Computed values

GW (G0W0@HSE06) gives urea (CH4N2O) [P-42_1m] (at a pressure of 2 GPa) a theoretical VBM–CBM gap of 8.52 eV. When CH4N2O (P-421m) at ambient pressure is measured, the optical gap is 6.18 eV (optical data).